crystal  space group  system  functional  remark  result  measured
(001)-oriented Cd1 O5 Se2 surface  C2/c, no. 15  slab thickness = 5.2 Å  DFT-PBEsol  -  electron affinity (EA) 3.35 eV  -
(010)-oriented Pb3 Se2 Te1 surface  C2/m, no. 12  slab thickness = 20.2 Å  DFT-PBE  -  ionisation energy 4.66 eV  -
chalcopyrite MgSiN2  I-42d  -  HSE06@PBE  -  theoretical direct band gap 4.974 eV  MgSiN2 (Pna21): smallest direct gap = 6.35 eV (film, optical transmittance)
(100)-oriented B2 Co1 Fe1 surface  Pmn21, no. 31  slab thickness = 4.5 Å  DFT-PBE  -  average distance from each atom to its closest neighbor 1.939 Å; separation of the film's two opposite outermost atomic planes 2.927 Å; minimum nearest-neighbour distance 1.797 Å  -
InAl2AsSb2  I-4m2  neutral Sb-on-Al antisite, 30-atom cell  DFT (LDA)  -  theoretical largest energy gap near the Fermi level 0.353 eV; theoretical E_gap (HOMO-LUMO) 0.353 eV  -
In1 N3 Ti2  P-3m1, no. 164  -  DFT-PBEsol  -  DOS near E_F (about ±0.2 eV) 0.300 states/eV per atom; arithmetic mean of the Voigt and Reuss shear moduli 139.7 GPa; Young's modulus E in the Hill approximation 352.4 GPa; stiffness matrix element C11 448.3 GPa; stiffness matrix element C12 153.6 GPa; stiffness matrix element C13 146.8 GPa  -
Cd1 Mg1 Te2  R3m, no. 160  Sb_Mg center, -2% (0001) biaxial strain ({111} of the parent cubic lattice), 1 out of 7 replaced  DFT-PBE  doubtful: it includes the strain energy of another functional's geometry  energy of substitution 3.21 eV  -
(110)-oriented Hf1 N2 Zr1 surface  P4/mmm, no. 123  slab thickness = 4.6 Å  WC  doubtful: it includes the strain energy of another functional's geometry  surface energy γ 1.73 J/m²  -
Al1 N4 Sc3  Pm-3m, no. 221  -  MACE-MPA-0+D3(BJ) (machine-learned potential)  -  highest Γ-point phonon frequency of the simulation cell 533.2 cm-1  -
spinel MgGa2O4  Fd-3m  -  SevenNet-l3i5 (machine-learned potential)  -  enthalpy of formation -2.13 eV atom⁻¹  -
Al5 Ga1 N6  Cm, no. 8  Ga_Al^{0} center (site 3 of 5), 36 atoms per supercell, pure elements as reference  SevenNet-l3i5 (machine-learned potential)  -  energy of formation 1.92 eV  -
(001)-oriented baddeleyite-type TaNO surface  -  slab thickness = 5.1 Å  DFT-PBE  -  average distance from each atom to its closest neighbor 1.928 Å; separation of the film's two opposite outermost atomic planes 4.540 Å; minimum nearest-neighbour distance 1.909 Å  -
tetragonal ZrOS  P4/nmm  -  r2SCAN+D3(BJ)  -  theoretical largest energy gap near the Fermi level 1.149 eV; theoretical E_gap (HOMO-LUMO) 1.149 eV  -
Ge2 Ni2 Pd1 Pt1 Si2  Pm, no. 6  -  DFT-PBE  doubtful: it includes the strain energy of another functional's geometry  enthalpy of formation -0.44 eV atom⁻¹  -
(10-10)-oriented epsilon-tantalum mononitride surface  P-62m, no. 189  slab thickness = 12.0 Å  AM05  doubtful: it includes the strain energy of another functional's geometry  surface energy γ 3.12 J/m²  -
ZrHfSe4  I-4m2  (100) surface, 5.3 Å film  DFT-PBEsol  -  surface energy γ 0.28 J/m²  -